DFT results

ordered Mg0.5Hg0.5Se0.75Te0.25 in #156, (0001) biaxial strain, ε = +1% / HSEsol / volume per atom 29 Å^3/atom
GeSiC in #44 / rMS-RPBEl / volume per atom 14 Å^3/atom
ordered Cd0.5Hg0.25Zn0.25Se0.75S0.25 in #25, (001) biaxial strain, ε = +1.2% / PET-MAD-S 1.6 (machine-learned potential) / volume per atom 27 Å^3/atom
Zr2TiSSe5 in Cm / rVV10 / volume per atom 24 Å^3/atom
Na2HgTe2 in #139 / DFT-PBEsol / volume per atom 36 Å^3/atom
BiSBr in #11, (100) biaxial strain, ε = +0.8% / r2SCAN+D4+SOC / volume per atom 31 Å^3/atom; vs observed: unstrained BiSBr (Pnma): volume = 26.00 Å³/atom (diffraction)
CoNiB2 in #38, under 4 GPa / HSE12s / volume per atom 7 Å^3/atom
Ag3PO4 in #164 / PET-OMAD-S (machine-learned potential) / volume per atom 14 Å^3/atom; vs observed: Ag3PO4 (P-43n): volume = 13.68 Å³/atom (diffraction)
Hf2ZrC in #12 / MACE-MPA-0 (machine-learned potential) / volume per atom 18 Å^3/atom
Nb7Mo in #139 / PET-MAD-S 1.6 (machine-learned potential) / volume per atom 18 Å^3/atom
Ta3NbCN3 in #6 / DFT (LDA) / volume per atom 11 Å^3/atom
Mg2TeS in P-4m2 / DFT-PBEsol / volume per atom 27 Å^3/atom
ordered Mg0.25Cd0.75Se0.25S0.75 in #160 / r2SCAN+D3(BJ)-ATM / volume per atom 25 Å^3/atom
EuGe2-type BaSi2, under 6 GPa / DFT-HSE06 / volume per atom 23 Å^3/atom; vs observed: BaSi2 (P-3m1) at ambient pressure: volume = 25.20 Å³/atom (diffraction)
ordered In0.2Al0.8P0.2As0.8 in #8 / DFT-HSE06 / volume per atom 23 Å^3/atom
Zr3O in #182 / DFT-PBEsol / volume per atom 17 Å^3/atom; vs observed: Zr3O (R-3c): volume = 17.83 Å³/atom (diffraction)
AuGa in #187 / DFT (LDA) / volume per atom 18 Å^3/atom; vs observed: AuGa (Pnma): volume = 17.14 Å³/atom (diffraction)
CuAgBr2 in #115 / DFT (LDA) / volume per atom 24 Å^3/atom
TiPt3S3Se5 in #6 / rVV10 / volume per atom 21 Å^3/atom
Cs2AgAuTe2 in #187, +1% [0001] uniaxial strain / r2SCAN50 / volume per atom 37 Å^3/atom
Ti3AuN in #221, (001) biaxial strain, ε = +1% / MS1 / volume per atom 14 Å^3/atom
Hg4MgS5 in R3m / DFT-r2SCAN / volume per atom 25 Å^3/atom
Ba6In2ON in #225 / DFT-HSE06 / volume per atom 34 Å^3/atom
MgBeZn2Se4 in #160 / DFT-r2SCAN / volume per atom 22 Å^3/atom
NaAg2BiBrCl5 in #1 / PET-OMat-S (machine-learned potential) / volume per atom 28 Å^3/atom
ordered IrAsTe0.5Se0.5 in #4 / DFT-r2SCAN / volume per atom 19 Å^3/atom
double perovskite Sr2AlNbO6 / r2SCAN+D3(BJ)-ATM / volume per atom 12 Å^3/atom
CsKScBiS4 in #10 / DFT-PBEsol / volume per atom 26 Å^3/atom
Zr5VC6 in #164 / r2SCAN+rVV10 / volume per atom 12 Å^3/atom
CaTlInCl4 in #8 / DFT (LDA) (remark: doubtful: it relaxed to a cell whose proportions differ from the given one's by over 8%) / volume per atom 26 Å^3/atom
BaSn2S3 in C2/c / DFT-r2SCAN / volume per atom 32 Å^3/atom; vs observed: BaSn2S3 (P21/m): volume = 26.70 Å³/atom (diffraction)
Nb2Pd3Pt3 in #21 / DFT-r2SCAN / volume per atom 15 Å^3/atom